DFT results

Q: What does PBEsol give for a neutral zinc vacancy defect (VZn) (site 1 of 3) in ordered Mg0.5Zn0.5O [No. 156] (36-atom cell)?
A: The mean outward shift of the defect site's first shell of neighbours is 0.270 Å and the largest shift of a host atom is 0.393 Å.

Q: What does PBE give for Sc3In2N5 [R-3m] (remark: doubtful: it includes the strain energy of another functional's geometry)?
A: The energy of formation is -1.00 eV/atom.

Task: estimate the r2SCAN result for aluminum on the silicon site (AlSi) (4-fold site) in ThRhSi3 [No. 107] (1 in 15).
Answer: lattice constant a 4.254 Å, lattice constant c 9.765 Å, mean distance from the doped site to its 4 nearest neighbours 2.528 Å and change in volume per atom 0.635 %

Q: What does PBE+D3 give for a neutral antimony vacancy defect (VSb) (site 5 of 6) in Sb2STe2 [No. 156] (45-atom cell) (remark: doubtful)?
A: The net spin moment of the cell is 0.002 μB and the largest spin moment on one atom is 0.000 μB.

Task: estimate the revPBE result for the (001) B1 ZrN surface (4.6 Å film) (remark: doubtful: it includes the strain energy of another functional's geometry).
Answer: surface energy 1.17 J/m2

Q: What does PBEsol give for Cu4Mn2SnPtS8 [No. 38]?
A: The density of states within about 0.4 eV of the Fermi level is 0.424 states/eV per atom, the spin polarisation near the Fermi level is 28.92 %, the largest spin moment on one atom is 3.287 μB and the energy of mixing from Cu2MnSnS4 and Cu2MnPtS4 in the I-42m structure is 7.940 meV/atom.

Task: estimate the PBE result for Mo2AlC MAX phase.
Answer: lattice constant a 3.021 Å and lattice constant c 13.52 Å

Q: What does PBEsol give for the (010) Ru3Rh surface [No. 59] (8.6 Å film) (remark: doubtful: it includes the strain energy of another functional's geometry)?
A: The surface energy is 2.91 J/m2.

Task: estimate the PBE result for Al8C3Si3 [No. 8].
Answer: mean distance from Si to its 4 nearest neighbours 2.518 Å

Q: What does LDA give for the (10-10) WMo2 surface [No. 164] (15.3 Å film)?
A: The surface energy is 3.46 J/m2.

Q: What does r2SCAN give for K2PbSiTe4 [C2/m]?
A: The density of states within about 0.4 eV of the Fermi level is 0.449 states/eV per atom.

Q: What does LDA give for the (11-20) surface of moncheite (PtTe2) (10.1 Å film)?
A: The work function is 5.03 eV.
As measured, PtTe2 (1T, P-3m1) has a work function of 4.65 eV (single crystal, (001) face, ultraviolet photoelectron spectroscopy).

Task: estimate the rev-vdW-DF2 result for antimony on the tin site (SbSn) (next to 1 S and 5 Se) in TiSn2SSe5 [No. 8] (1 in 6).
Answer: substitution energy 0.35 eV

Q: What does r2SCAN give for the (010) ordered Sn0.5Ge0.5Te surface [No. 8] (6.4 Å film)?
A: The ionization energy is 4.57 eV.

Q: What does PBE give for a neutral N vacancy (next to 3 Nb and 2 Ta) in TaNbN2 [P31m] (36-atom cell)?
A: The density of states within about 0.4 eV of the Fermi level is 0.212 states/eV per atom.

Q: What does LDA give for the (110) PtNiSi2 surface [No. 99] (9.2 Å film)?
A: The work function is 5.11 eV.